Calculated properties

Calculations on trigonal magnesium germanium nitride (MgGeN₂) (No. 156) with PBEsol (remark: doubtful) yield a theoretical band gap of 0.23 eV. When MgGeN2 (Pna21) is measured, the band gap is 4.28 eV (film, optical transmittance).